Lu2CdIn4Sn (space group I4/mmm)
functional: r²SCAN+rVV10, from the Fermi surface
mean plasma frequency: 5.33 eV

double perovskite Sr2DyNbO6
functional: r2SCAN meta-GGA
electronic permittivity: 4.25
lowest optical vibration at Γ: 85 cm⁻¹
highest vibration at Γ, with the longitudinal shift: 785 cm⁻¹
mean frequency of the polar vibrations: 159 cm⁻¹

CuGe2P3 (space group Cc)
functional: HSE06+D3
volume: 18.5 Å³/atom

C15 TiFe2
functional: r2SCAN meta-GGA
net moment: 1.13 μB/atom

PaNpO6 (space group Fm-3m)
functional: DFT (PBEsol)
density: 6.55 g/cm³

ThBi (space group Fm-3m)
functional: r2SCAN meta-GGA
resistivity at 300 K of a square wire 8 nm wide in r2SCAN: 42.9 μΩ cm

LiIrPtAl (space group F-43m)
functional: DFT (PBEsol)
volume: 12.8 Å³/atom

full-Heusler YPd2Sn
functional: r2SCAN meta-GGA
share of sunlight that a flat surface absorbs: 44 %
plasmonic quality −ε1/ε2 at 633 nm: 0.42
reflectance at 633 nm: 57 %
transmittance of daylight through a film 10 nm thick: 42 %

NaCl-type CuCl
functional: r2SCAN meta-GGA
remark: without LO-TO splitting
top optical phonon: 43 cm-1
measured: CuCl (F-43m): highest zone-centre phonon 166 cm⁻¹ (4.2 K, inelastic neutron scattering)

RaPd2P (space group P4/nmm)
functional: PBEsol with the coupling to phonons
Sommerfeld coefficient γ: 4.41 mJ/(mol K²)

K2ZrS3 (space group Cmc21)
functional: r²SCAN+rVV10
density: 2.58 g/cm³
cohesive energy: 4.56 eV/atom

ordered Mg2.5Cd0.5TeO6 (space group P1)
functional: DD-r²SCANH with spin-orbit coupling
calculated band gap: 6.07 eV

Zn2VN3 (space group Cmc21)
functional: r²SCAN+rVV10
density: 5.45 g/cm³
energy above competing phases: -113 meV/atom
cohesive energy: 4.42 eV/atom

huntite CaMg3(CO3)4, temperature: 300
functional: Boltzmann equation in PET-MAD, on a structure that the potential relaxed and DFT didn't
share of the lattice thermal conductivity that is tunnelling between modes at 300 K by the Boltzmann equation in a learned potential: 15 %
share of the heat-carrying phonons' scattering that is by four-phonon collisions at 300 K by the Boltzmann equation in a learned potential: 20 %
free path beyond which half of the heat is carried at 300 K by the Boltzmann equation in a learned potential: 8.5 nm

HfS2 (space group I4_1/amd)
functional: r²SCAN, with polar phonons by Feynman's polaron
mass of the electrons' large polaron: 0.298 mₑ
mass of the holes' large polaron: 1.126 mₑ

NaBeSi (space group P4/nmm)
functional: r2SCAN meta-GGA
density: 1.94 g/cm³
cohesive energy: 3.05 eV/atom
states at Fermi level: 0.465 per eV per atom

Cs2Se3S2 (space group P2_12_12_1)
functional: HSE06 hybrid DFT
calculated least direct gap: 1.97 eV

AlB2-type ThAl2
functional: r2SCAN meta-GGA
calculated band gap: 0.00 eV

Li2PbGeS4 (space group I-42m)
functional: r²SCAN+rVV10
hole mass in the heaviest direction: 0.88 mₑ
holes' distance to the next band at their edge: 0.85 eV
electrons' least distance to the next band, among the states near their edge: 0.28 eV
holes' least distance to the next band, among the states near their edge: 0.16 eV

AgReO4 (space group Pnma), window: 700 1400
functional: r²SCAN+rVV10
strongest Raman line between 700 and 1400 cm⁻¹: 989 cm⁻¹
scattering efficiency of the strongest Raman line between 700 and 1400 cm⁻¹: 1464.5 10⁻⁹ per cm and steradian
scattering efficiency of all the Raman lines between 700 and 1400 cm⁻¹, longitudinal ones aside: 1943.6 10⁻⁹ per cm and steradian
share of the strongest Raman line between 700 and 1400 cm⁻¹ in the spectrum's area: 54 %
highest vibration at Γ, without the longitudinal shift: 991 cm⁻¹
measured: AgReO4 (I41/a): highest zone-centre phonon 943 cm⁻¹ (powder, Raman)

Au2InPb3 (space group P-4m2)
functional: DFT (PBEsol)
logarithmic mean energy of the phonons that couple: 5.4 meV
London penetration depth without defects: 41 nm
coherence length without defects: 470 nm
spread of the superconducting gap over the Fermi surface: 10 %
product of λ and the phonons' mean square energy: 36 meV²

Ag2Se (space group I41/amd)
functional: HSE06 hybrid DFT
net moment: 0.00 μB/atom

NaLiO (space group P4/nmm)
functional: vdW-DF3-opt2
volume: 10.1 Å³/atom

Ba5Al5Pb (space group P-6m2)
functional: isotropic Eliashberg theory in PBEsol
superconducting temperature by isotropic Eliashberg theory: 0.1 K

Cs2Hg3Se4 (space group Ibam)
functional: r²SCAN+rVV10
net moment: 0.00 μB/atom

Li2SiS3 (space group Cmc2_1)
functional: r2SCAN meta-GGA
static permittivity: 6.7

Na2Pt2B (space group P4/mbm)
functional: r2SCAN meta-GGA
density: 9.29 g/cm³
energy above competing phases: -61 meV/atom
cohesive energy: 4.36 eV/atom
states at Fermi level: 0.15 per eV per atom

As3Se4I (space group R3m)
functional: PBE+D3
volume: 24.4 Å³/atom

Li4CuBeGe2 (space group P-6m2)
functional: isotropic Eliashberg theory in PBEsol
superconducting temperature by isotropic Eliashberg theory: 0.0 K

Li4Ge3Te6 (space group C2)
functional: r²SCAN+rVV10
static permittivity: 39.9

Fr2GeF6 (space group Fm-3m)
functional: HSE06 hybrid DFT
net moment: 0.00 μB/atom

Pd3ZnIn2 (space group P4/mmm)
functional: r2SCAN meta-GGA
width of the hyperbolic range of photon energy: 0.00 eV
chroma C*: 23
lightness L*: 75
redness a*: 21
yellowness b*: 11
least plasma energy over polarisations: 6.73 eV